rhombohedral Al4 Ni1 Rh2 (R-3m), (0001) face, t_film = 6.7 Å by DFT-HSE06 -> calculated band-gap energy 0.00 eV
orthorhombic Ir1 Te3 Y4 (Cmmm), La substitutional on Y (next to 2 Ir and 4 Te), 1 of 16 replaced by SevenNet-0 (machine-learned potential) -> ΔE_sub -0.16 eV
tetragonal Co1 Fe1 Sn2 Zr2 (P4212) by DFT-PBEsol -> DOS within ~0.4 eV of E_F 0.706 states/eV per atom, spin polarization ratio near the Fermi energy -27.92 %, largest on-site spin moment 1.233 μ_B
Cr3Si-type V3Ge, Re substitutional on Ge, 1 of 8 replaced by DFT-PBEsol -> ΔE_sub 0.41 eV
Ba2Se3 (I41md), Cl substituting for Se (5-fold site), 1 in 18 by DFT-HSE06 -> calculated max. energy gap near E_F 1.655 eV, calculated energy gap between occupied and unoccupied states 0.000 eV
tetragonal strontium titanate, N substitutional on O (6-fold site), 1 of 24 replaced by DFT-HSE06 -> calculated max. energy gap near E_F 1.448 eV, calculated energy gap between occupied and unoccupied states 1.256 eV, M_tot per cell 1 μ_B, largest on-site spin moment 0.527 μ_B; vs observed: SrTiO3 (perovskite, I4/mcm): band gap 3.25 eV (single crystal, 8 K, time-gated photoluminescence)
tetragonal Ba4 Ge3 Mg4 Pb1 (I4mm) by DFT-PBEsol -> bulk modulus 34 GPa
orthorhombic Pb6 Se3 Sn2 Te5 (Amm2), neutral interstitial Pb, supercell of 32 atoms by DFT-r2SCAN -> calculated energy gap between occupied and unoccupied states 0.000 eV
orthorhombic Mn1 Mo1 Nb6 (Cmmm) by DFT-PBEsol -> volume 16.3 Å³/atom
tetragonal indium nitride (P42/mnm) by PET-MAD-S 1.6 (machine-learned potential) -> bulk modulus 130 GPa; vs observed: InN (wurtzite, P63mc): bulk modulus 139 GPa (X-ray)
Ca4NiO6 (R-3c), Sc substituting for Ca (8-fold site), 12.5% Sc by DFT-r2SCAN -> unit-cell parameter a 9.068 Å, c-axis lattice parameter 11.01 Å, average distance from the impurity site to the 8 nearest atoms 2.345 Å, relative change in mean atomic volume -1.685 %
Ca2NbN3 (Cmc21) by r²SCANh -> calculated max. energy gap near E_F 3.829 eV, calculated energy gap between occupied and unoccupied states 3.829 eV